ZrTi<sub>2</sub>N<sub>3</sub> (0 0 1) surface (Immm, No. 71), 13.9 Å thick film by DFT (PBE) => mean NN distance 2.115 angstrom, slab thickness d between the centres of the outermost atoms 12.34 angstrom, minimum interatomic distance 2.021 angstrom
Si<sub>3</sub>N<sub>4</sub>, (0001) thin film, ~7 Å thick, outermost N replaced by Sb by DFT (LDA) => valence band maximum below the vacuum level 5.48 eV
ZrSSe (P3m1, No. 156), two-dimensional structure, 4L by HSE06@PBE => calculated electronic band gap 1.32 eV [experiment: bulk ZrSSe (alloy, P-3m1): band gap = 1.32 eV (optical absorption)]
Ge<sub>2</sub>As<sub>2</sub>Te<sub>5</sub> (P-3m1, No. 164) by rev-vdW-DF2 => cell parameter a 4.144 angstrom, c lattice constant 16.70 angstrom [experiment: a = 4.084, c = 17.01 Å (trigonal)]
Ca<sub>3</sub>PbF<sub>8</sub> (P4/mmm, No. 123), Au dopant on a Pb site, 1 out of 4 by DFT (PBE) => cell parameter a 3.950 angstrom, c lattice constant 11.33 angstrom, ⟨d<sub>NN</sub>⟩ (dopant site, 8-fold coordination) 2.456 angstrom, per-atom volume change ΔV/V<sub>0</sub> -1.329 %
SnSi<sub>2</sub>Ge<sub>3</sub> (0 1 0) surface (Imm2, No. 44), slab thickness 6.1 Å, H-passivated by DFT (PBEsol) => valence band maximum below the vacuum level 4.27 eV
NaCl-type SrS, N dopant on a S site, 1 out of 16 by DFT (PBE) (remark: doubtful) => maximum spin magnetic moment on a single atom 0.791 μ_B
Bi<sub>2</sub>SeTe<sub>2</sub> (R3m, No. 160) by rev-vdW-DF2 => cell parameter a 4.345 angstrom, c lattice constant 29.94 angstrom, theoretical density 7.652 g/cm^3, mean NN distance 3.043 angstrom, mean interlayer d-spacing 9.981 angstrom [experiment: Bi2SeTe2 (kawazulite, R-3m): density = 8.08 g/cm³ (calculated from X-ray cell)]
WMo<sub>2</sub>Si<sub>6</sub> (0 0 1) surface (C222, No. 21), 6.6 Å thick film by DFT (PBEsol) => surface energy 2.26 J/m2
ZrTa<sub>2</sub> (1 0 0) surface (I4/mmm, No. 139), 5.0 Å thick film by WC (remark: doubtful: it includes the strain energy of another functional's geometry) => surface energy 2.32 J/m2
cubic ZrN (1 1 0) surface, 19.3 Å thick film by DFT (r2SCAN) => electronic density of states near the Fermi level (within about 0.2 eV) 0.376 states/eV per atom
ordered TiW<sub>0.5</sub>Mo<sub>0.5</sub>Al<sub>6</sub> (I4/mmm, No. 139), neutral Ti vacancy, supercell size: 32 atoms by DFT (PBE) => electronic density of states near the Fermi level (within about 0.4 eV) 0.393 states/eV per atom
CrTaC<sub>2</sub> (R-3m, No. 166) by MACE-MPA-0 (machine-learned potential) => E<sub>form</sub> -0.25 eV atom⁻¹
rhombohedral Bi<sub>2</sub>Se<sub>3</sub>, two-dimensional structure, thickness 1 layer by SevenNet-l3i5+D3(BJ) (machine-learned potential) => E<sub>form</sub> -0.34 eV atom⁻¹
ordered ZrSnS<sub>1.5</sub>Se<sub>2.5</sub> (P1, No. 1), neutral Zr vacancy (next to 2 S and 4 Se), supercell size: 24 atoms by DFT (LDA) => calculated largest energy gap near the Fermi level 0.584 eV, calculated energy of the lowest unoccupied state relative to the highest occupied state 0.584 eV
ZrSnSe4, neutral Sn vacancy in a sheet, 36-atom cell, from the pure elements by PW91 (remark: doubtful: it includes the strain energy of another functional's geometry) => E<sub>f</sub> 2.89 eV
stishovite (SiO<sub>2</sub>), (1 1 0) facet, 9.0 Å thick film by HSE06@PBE => calculated minimum direct band gap 5.510 eV [experiment: bulk SiO2 (P42/mnm): optical gap = 8.75 eV (single crystal, 290 K, optical absorption threshold)]
ScSbSeTe<sub>2</sub> (Cm, No. 8), two-dimensional structure, thickness 1 layer by PBE+D3(BJ) => cleavage energy 0.43 J/m2
ordered PbHf<sub>0.5</sub>Ti<sub>0.5</sub>O<sub>3</sub> (Amm2, No. 38), neutral Hf-on-Pb antisite defect, relative to the pure elements, supercell of 30 atoms by DFT (PBEsol) => E<sub>f</sub> -1.88 eV
ordered Mg<sub>0.5</sub>Zn<sub>0.5</sub>O (Pmmm, No. 47), Li dopant on a Mg site (site 1 of 2), 1 out of 12 by DFT (PBEsol) => substitutional energy 2.74 eV
WS<sub>2</sub>, vanadium dopant on a W site in a sheet, biaxial strain ε<sub>∥</sub> = +0.5%, V doping level 14.3% by DFT (PBEsol) => work function φ 5.74 eV
Cu<sub>2</sub>GeTe<sub>3</sub> (Imm2, No. 44) by rev-vdW-DF2 => electronic density of states near the Fermi level (within about 0.2 eV) 0.177 states/eV per atom
Hf<sub>4</sub>PtS<sub>8</sub>Se<sub>2</sub>, two-dimensional structure by hybrid DFT (HSE06) => calculated electronic band gap 1.72 eV
CsCl-type LaZn (Pm-3m, No. 221) by DFT (r2SCAN) => electronic density of states near the Fermi level (within about 0.4 eV) 0.929 states/eV per atom
Ga<sub>6</sub>PAs<sub>3</sub>Sb<sub>2</sub> (P1, No. 1), neutral Ga vacancy (next to 1 As, 2 P and 1 Sb), relative to the pure elements, supercell of 24 atoms by DFT (LDA) (remark: doubtful: it includes the strain energy of another functional's geometry) => E<sub>f</sub> 3.15 eV
ZrWAlC (P-6m2, No. 187), neutral interstitial N atom, relative to the pure elements, supercell of 32 atoms by SevenNet-l3i5 (machine-learned potential) => E<sub>f</sub> -1.14 eV
GeBiSb<sub>3</sub>Se<sub>7</sub> (P3m1, No. 156), neutral Se-on-Sb antisite defect (site 3 of 3), relative to the pure elements, supercell of 36 atoms by PET-OMat-S (machine-learned potential) (remark: doubtful: it includes the strain energy of another functional's geometry) => E<sub>f</sub> 1.35 eV
NiPt (10-10) surface (R-3m, No. 166), 3.9 Å thick film by DFT (PBEsol) => surface energy 2.27 J/m2
As<sub>3</sub>SbSe<sub>3</sub>Te<sub>3</sub>, two-dimensional structure by revPBE (remark: doubtful) => electron affinity χ 4.58 eV
Mg<sub>3</sub>Zn<sub>2</sub>CdTe<sub>6</sub> (P31m, No. 157) by DFT (r2SCAN) => electron band mass 0.14 mₑ
ordered In<sub>0.4</sub>Al<sub>0.6</sub>As<sub>0.8</sub>Sb<sub>0.2</sub> (Cm, No. 8) by PET-OMAD-S (machine-learned potential) => Hill shear modulus 28.67 GPa, Young's modulus (Voigt–Reuss–Hill average) 73.79 GPa, ω<sub>max</sub>(Γ) of the simulation cell 342.6 1/cm, Poisson's ratio from the Hill-averaged bulk and shear moduli 0.287, theoretical Vickers hardness (H<sub>v</sub>, empirical model) 4.330 GPa, v<sub>L</sub> (polycrystal) 4.534 km s⁻¹
NiSi2 (Fm-3m), (110) surface, 5.8 Å film by MACE-MPA-0 (machine-learned potential) => surface energy 1.21 J/m2